DFT results

According to WC, ScAlO₃ (R3c) (remark: doubtful) has an electron band mass of 2.91 m_0.
According to DFT-PBEsol, TiAl (P-6m2) (remark: without LO-TO splitting) has a top zone-centre optical mode of 345 cm⁻¹.
At the WC level, Zn₄VN₄ (P4̄3m) (at a pressure of 10 GPa) shows a net magnetization of 0.10 μ_B/atom.
According to MACE-MPA-0+D3(BJ) (machine-learned potential), Zr₂GeSiO₈ (I4̄) (under uniaxial strain of +1.2% in the [110] direction) has a volume per atom of 10.4 Å³ per atom.
At the DFT-PBEsol level, VN (Fm3̄m) shows a density of 6.386 g/cm3, a ⟨d_NN⟩ of 2.036 Å, an a-axis lattice constant of 4.073 Å and an average nearest-neighbor distance at the 6-coordinate N site of 2.036 Å. As measured, it has a density of 6.102 g/cm³ (B1 rock-salt, calculated from X-ray lattice constant) and a = 4.137 Å (fcc).
At the SevenNet-l3i5 (machine-learned potential) level, LiBiO3 (R-3c) (at 5 GPa) shows a volume per atom of 12.0 Å³ per atom.
According to DFT-PBE, BaCo8P4 (I4/m) has a volume per atom of 13.3 Å³ per atom.
At the PET-OMat-S (machine-learned potential) level, K2Ag2SeTe (P4mm) (remark: without LO-TO splitting) shows a top zone-centre optical mode of 130 cm⁻¹.
At the DFT-PBE level, Sr₂HfMnO₆ (P4/mmm) (remark: not the ground state) shows an E_form of -2.80 eV/atom.
According to DFT-PBEsol, BaYMn₂O₅ (P4/mmm) (remark: not the ground state) has a net magnetization of 0.88 μ_B/atom. In the lab, BaYMn2O5 (P4/nmm) shows a saturation moment per atom of 0.1056 μB (powder, magnetization).
At the hybrid DFT (HSE06) level, K2ZrO3 (Pnma) (+6.75% shear strain between [001] and [010]) shows a calculated minimum direct band gap of 5.247 eV.
At the DFT (r2SCAN) level, Li₂PdO₂ (Immm) shows a calculated minimum direct band gap of 2.155 eV.
At the MS2 level, Ba2SnTiO6 (P4/mmm) (on the lattice of Pb2SnTiO6) shows a calculated minimum direct band gap of 3.284 eV.
At the PBE+D4+SOC level, cubic LaAlO₃ (Pm3̄m) (at a pressure of 3 GPa) shows a calculated minimum direct band gap of 3.594 eV. Experiment gives LaAlO3 (perovskite, R-3c) at ambient pressure a band gap of 5.6 eV.
According to PET-OMat-S (machine-learned potential), TaNb₂Ru₉ (Cmmm) (+0.8% isotropic strain within the (100) plane) has an elastic strain energy of 2.768 meV/atom and a half-trace of the in-plane stress tensor (compression negative) of 3.651 GPa.
According to DFT (r2SCAN), rock-salt BaS has a volume per atom of 33.1 Å³ per atom. As measured, BaS (Fm-3m) has a volume of 32.58 Å³/atom (diffraction).